Q: What does PBE+rVV10L give for a free-standing 2D crystal of beta-GaS (layer count 1)?
A: The theoretical energy band gap is 2.5 eV.
When GaS (2H hexagonal, P63/mmc) is measured, the band gap is 2.7 eV (few layers, 5 layers, spectroscopic imaging ellipsometry).